tetragonal Ga5P4Sb [I-4m2, #119] / GFN1-xTB (tight binding) / cell volume per atom 23.7 Å³/atom
rutile O2Sn [P4_2/mnm, #136] / PBE / cell volume per atom 12.6 Å³/atom [experiment: volume 11.91 Å³/atom (diffraction)]